DFT results

## Th4LiSb2Te3 (No. 166), compare: mixture
PBEsol against the same mixture results
ΔE vs. competing-phase mixture (PBEsol): 40 meV/atom

## Zn/Te co-doped AlSb (Zn: 10^20.62 cm⁻³, Te: 10^20.3 cm⁻³, growth temperature: 700 °C, anion share: 0.9)
VASP (PBEsol with hybrid band edges) results
log10 of the p-type carrier density in 1/cm³: 19.88
acceptor level above the valence band maximum: 0.0335 eV
supersaturation Δμ: 0.114 eV

## CdPd5Se(001) slab (No. 123)
learned potential, on a structure that it relaxed and DFT didn't results
H adsorption energy from a machine-learned potential (structure relaxed with the same potential): -0.85 eV

## CoLaO3 (No. 15)
r²SCAN+U results
ρ: 6.88 g cm⁻³
experimental value: CoLaO3 (R-3c): density 7280 kg/m³ (298 K, theoretical density from lattice constants)

## ZnNi3CoLa (No. 187)
r2SCAN meta-GGA results
atomic volume: 15 A^3/atom

## Si: the Si(001) surface with 1 Ge, 1 P and 3 H added, structure faa519
Our DFT code (PBEsol) results
energy relative to the starting structure: -2.36 eV

## MgRbCl3 (No. 194)
r²SCAN+rVV10 results
atomic volume: 26 A^3/atom

## InTl2LiCl6 (No. 87)
r²SCAN+rVV10, averaged at 300 K results
average effective mass of holes: 2.37 m_0

## PtMgSi (No. 62)
r2SCAN meta-GGA results
total magnetic moment per atom: 0.0 μ_B/atom

## PtIrNb(013) slab (No. 44)
r2SCAN meta-GGA results
surface energy per unit area: 2.2 J/m^2

## 3R-Nb2CS2
r²SCAN+rVV10 results
total magnetic moment per atom: 0.0 μ_B/atom

## OV⁰ in 3C-SiC with cap Ge and back C at (−0.1, −1.5, +2)% strain
PBE spin-spin tensor results
D: 2180 MHz
E (ZFS): 476 MHz

## Nb5Si3 (No. 140)
DFT (PBE) results
atomic volume: 16 A^3/atom
experimental value: volume 15.91 Å³/atom (diffraction)

## HfOS (No. 198)
r2SCAN meta-GGA results
clamped-ion permittivity ε_∞ computed with the r2SCAN functional: 6.56

## ZrIrZn (Pnma)
r2SCAN meta-GGA results
ρ: 11.32 g cm⁻³
energy above the convex hull of competing phases: 86 meV/atom
cohesive energy per atom: 5.47 eV/atom
density of states at the Fermi level: 0.49 per eV per atom

## ordered HfNI0.5Cl0.5 (No. 164)
r²SCAN+D4 results
calculated bandgap energy: 1.3 eV

## InAs:Zn (47% GaAs, [Zn] = 10^17.98 cm⁻³, growth temperature 720 °C, anion share 0.57)
VASP (PBEsol with hybrid band edges) results
log10 of the p-type carrier density in 1/cm³: 17.92
acceptor level above the valence band maximum: 0.0190 eV
decimal logarithm of the compensation charge density in cm⁻³: 14.93
log10 of the solubility limit in cm⁻³: 20.15
supersaturation Δμ: -0.719 eV

## InSc2TlSe4(0001) slab (No. 166)
r²SCAN+rVV10 results
surface energy per unit area: 0.2 J/m^2

## Sn2NiNd (No. 65)
r2SCAN meta-GGA results
atomic volume: 23 A^3/atom

## ThBi2O4S(10-14) slab (No. 166), against: water
band alignment (HSE06, as a correction to r²SCAN+rVV10) results
height of the HSE06 conduction band edge above the water reduction level at pH 7: 1.36 eV
VBM offset below the O₂/H₂O redox level at pH 7 (HSE06): 0.46 eV
HSE06 minimum band-edge margin for overall water splitting at neutral pH: 0.46 eV

## Al2RaGe2 (No. 129)
r2SCAN meta-GGA results
atomic volume: 24 A^3/atom

## 3R-TaSe2 (No. 160)
r²SCAN+rVV10 results
remark: the magnetic order is undecided
magnitude of the spin polarization at the Fermi level: 40 %

## ordered Na2W0.625Mo0.375O4 (No. 215)
r2SCAN meta-GGA results
E_f: -2.3 eV/atom

## Al2ScYO6 (No. 11)
r2SCAN meta-GGA results
atomic volume: 10 A^3/atom

## W5B2 (Cmmm), (131) surface
r2SCAN meta-GGA results
surface energy per unit area: 3.3 J/m^2

## TaAlO4 (No. 13)
r2SCAN meta-GGA results
E_f: -3.2 eV/atom

## HfGaTe(001) slab (No. 129)
r²SCAN+rVV10 results
E_vac − E_F: 5.0 eV

## Lu2MgNiCd (Amm2)
r2SCAN meta-GGA results
total magnetic moment per atom: 0.0 μ_B/atom

## PtMg2F2 (No. 164)
r2SCAN meta-GGA results
ρ: 6.88 g cm⁻³
energy above the convex hull of competing phases: 326 meV/atom
cohesive energy per atom: 4.51 eV/atom
density of states at the Fermi level: 0.17 per eV per atom

## Ba3AlGeF5 (R-3m)
r2SCAN meta-GGA results
ρ: 4.77 g cm⁻³
energy above the convex hull of competing phases: 23 meV/atom
cohesive energy per atom: 5.05 eV/atom

## Hf2N2Po (No. 71)
HSE06 hybrid DFT results
calculated bandgap energy: 0.8 eV

## IrTh2(21-30) slab (No. 191), alternative termination
r²SCAN+rVV10 results
remark: perhaps lowered by a distortion
surface energy per unit area: 1.1 J/m^2